First-principles data

We ran r2SCAN meta-GGA on rhombohedral Sn₂CoFe₄ [No. 166] and found that its unit-cell edge length a is 4.257 Å, its cell length c is 18.92 Å, its ρ is 8.718 g/cm³, its average nearest-neighbour interatomic distance is 2.494 Å, its shortest Sn–X distance (X in the first shell) is 2.632 Å and its maximum distance from Sn to its first-shell neighbors is 3.245 Å.
When orthorhombic CuMn₅Ge₂ [No. 38] (ε_[010] = -1%, uniaxial) is calculated with r2SCAN meta-GGA, the unit-cell edge length a is 4.435 Å, the unit-cell edge length b is 5.306 Å, the cell length c is 9.439 Å, the ρ is 7.229 g/cm³, the average nearest-neighbour interatomic distance is 2.645 Å and the shortest Ge–X distance (X in the first shell) is 2.653 Å.
We ran HSE06 hybrid DFT on monoclinic SnAg₄SiS₂Te₄ [No. 8] (ε_[010] = +2.4%, uniaxial) and found that its unit-cell edge length a is 7.392 Å, its unit-cell edge length b is 13.70 Å, its cell length c is 6.851 Å, its ρ is 5.522 g/cm³, its average nearest-neighbour interatomic distance is 2.499 Å and its shortest Si–X distance (X in the first shell) is 2.185 Å.
When tetragonal VNaCs₂ClF₅ [No. 107] (spin-unpolarized) is calculated with DFT (PBEsol), the unit-cell edge length a is 6.356 Å, the cell length c is 9.188 Å, the ρ is 4.206 g/cm³ and the average nearest-neighbour interatomic distance is 2.259 Å.
We ran HSE06+D3 on cubic krypton [No. 225] (4 GPa) and found that its unit-cell edge length a is 5.116 Å, its ρ is 4.156 g/cm³, its average nearest-neighbour interatomic distance is 3.618 Å, its shortest Kr–X distance (X in the first shell) is 3.618 Å, its maximum distance from Kr to its first-shell neighbors is 3.618 Å and its relative volume change is -38.61 %. In experiments on Kr (fcc, Fm-3m) at ambient pressure, a = 5.72 Å (58 K). In experiments on Kr (solid, Fm-3m) at ambient pressure, the density is 2.79 g/cm³.
We ran DFT (PBEsol) on orthorhombic NiPtCo₅Fe₅ [No. 44] ((001) plane strained biaxially by -0.5%) and found that its unit-cell edge length a is 3.890 Å, its unit-cell edge length b is 3.893 Å, its cell length c is 17.90 Å, its ρ is 10.14 g/cm³, its average nearest-neighbour interatomic distance is 2.414 Å and its shortest Pt–X distance (X in the first shell) is 2.549 Å.
We ran DFT (PBEsol) on hexagonal Co₂Nb [No. 194] ((0001) plane strained biaxially by -0.8%) and found that its unit-cell edge length a is 4.674 Å, its cell length c is 7.700 Å, its ρ is 9.611 g/cm³, its average nearest-neighbour interatomic distance is 2.465 Å, its shortest Co–X distance (X in the first shell) is 2.322 Å and its maximum distance from Co to its first-shell neighbors is 2.356 Å.
When MoAl5 [P321] is calculated with r2SCAN meta-GGA, the unit-cell edge length a is 4.889 Å, the cell length c is 43.90 Å, the ρ is 4.219 g/cm³, the average nearest-neighbour interatomic distance is 2.714 Å and the shortest interatomic distance involving Mo is 2.703 Å. When it is measured, a = 4.933, c = 43.98 Å (diffraction). When MoAl5 (phase not stated) is measured, the density is 3.981 g/cm³ (X-ray).
We ran HSE06 hybrid DFT on In2Ga5P6Sb [R3m] (+2.25% biaxial strain in the (0001) plane) and found that its unit-cell edge length a is 4.105 Å, its cell length c is 68.44 Å, its ρ is 4.418 g/cm³, its average nearest-neighbour interatomic distance is 2.412 Å, its shortest Sb–X distance (X in the first shell) is 2.574 Å and its maximum distance from Sb to its first-shell neighbors is 2.811 Å.
When rhombohedral Hf₄C₃ [No. 166] is calculated with r2SCAN meta-GGA, the unit-cell edge length a is 3.290 Å, the cell length c is 31.86 Å, the ρ is 12.51 g/cm³ and the average nearest-neighbour interatomic distance is 2.263 Å.
We ran DFT (PBEsol) on orthorhombic CuAgNiCo [No. 25] and found that its unit-cell edge length a is 2.571 Å, its unit-cell edge length b is 4.287 Å, its cell length c is 4.459 Å, its ρ is 9.763 g/cm³, its average nearest-neighbour interatomic distance is 2.513 Å and its shortest Cu–X distance (X in the first shell) is 2.566 Å.
When In7Te [Fm-3m] is calculated with r2SCAN meta-GGA, the unit-cell edge length a is 9.617 Å, the ρ is 6.955 g/cm³, the average nearest-neighbour interatomic distance is 3.400 Å, the shortest In–X distance (X in the first shell) is 3.400 Å and the maximum distance from In to its first-shell neighbors is 3.400 Å.